DFT results

Task: estimate the hybrid DFT (HSE06) result for a S(C) center (site 2 of 3) in rhombohedral Zr₈C₅N₃ (space group R-3m, No. 166) (on 1 of 10 sublattice sites).
Answer: substitution energy 0.1 eV

Q: What does hybrid DFT (HSE06) give for triclinic Ge₁₆Ru₄AsP₁₅ (space group P1, No. 1)?
A: The calculated widest DOS gap near the Fermi level E_F is 1.901 eV and the calculated HOMO-LUMO energy gap ΔE_HL is 1.901 eV.

Task: estimate the PET-OMat-S (machine-learned potential) result for Pt substituting for Ir in IrCoGe4 (space group P4/mmm) (1 in 4).
Answer: substitution energy -0.4 eV

Task: estimate the PET-OMAD-S (machine-learned potential) result for monoclinic GaRuCaSr (space group Pm, No. 6).
Answer: mixing energy relative to Sr₂RuGa and Ca₂RuGa in the R3m structure -1.808 meV atom⁻¹

Q: What does DFT (PBEsol) give for a V(W)⁰ center in tetragonal Ru₃WTa₄ (space group I4/mmm, No. 139) (32-atom supercell, referenced to the pure elements)?
A: The ΔE_f is 1.8 eV.

Task: estimate the rev-vdW-DF2 result for a 2D sheet of kermesite (antimony oxysulfide) (2-layer-thick film).
Answer: ionization energy 5.4 eV

Q: What does OFR2 give for tetragonal PdAg₂ScIn₂ (space group I4/mmm, No. 139) (remark: doubtful: it includes the strain energy of another functional's geometry)?
A: The formation energy from the elements is -0.3 eV atom⁻¹.

Task: estimate the DFT (PBEsol) result for the (001) facet of monoclinic FeCr₂S₄ (iron thiochromite) (space group C2/m, No. 12) (slab thickness = 15.3 Å) (remark: doubtful).
Answer: surface energy σ 2.1 J m-2

Q: What does SevenNet-0 (machine-learned potential) give for Li2InGaS4 (space group I-4)?
A: The formation energy from the elements is -1.0 eV atom⁻¹.

Q: What does DFT (r2SCAN) give for an As(O) center (next to 3 Ca and 3 Mg) in trigonal MgCa₂O₃ (space group P-3m1, No. 164) (on 1 of 12 sublattice sites)?
A: The substitution energy is 8.1 eV.

Task: estimate the DFT (r2SCAN) result for monoclinic V₅Ta (space group P2/m, No. 10).
Answer: calculated band-gap energy 0.0 eV

Task: estimate the r2SCAN+rVV10 result for a Hg(Ga) center (site 2 of 3) in monoclinic Ga₃In₃SeTe₅ (space group Cm, No. 8) (on 1 of 9 sublattice sites) (remark: doubtful: it includes the strain energy of another functional's geometry).
Answer: substitution energy 1.1 eV

Task: estimate the DFT (r2SCAN) result for a Cl(B) center in tetragonal Ir₂BaB₂ (space group I4/mmm, No. 139) (on 1 of 10 sublattice sites).
Answer: substitution energy -0.2 eV

Q: What does DFT (PBEsol) give for Hf4NiGe (space group I422)?
A: The bulk elastic modulus is 138 GPa.

Task: estimate the DFT (LDA) result for trigonal Zn₃Cu₂AuHf₃ (space group P31m, No. 157).
Answer: average DOS within approximately ±0.4 eV of the Fermi level 0.603 states/eV per atom

In experiments on undoped PbSnO3 (Fd-3m), the band gap is 2.8 eV (powder, UV-vis diffuse reflectance).
Q: What does DD-RSH-CAM give for Si substituting for Sn in PbSnO3 (space group R-3c) (1 in 6)?
A: The calculated widest DOS gap near the Fermi level E_F is 3.512 eV and the calculated HOMO-LUMO energy gap ΔE_HL is 3.512 eV.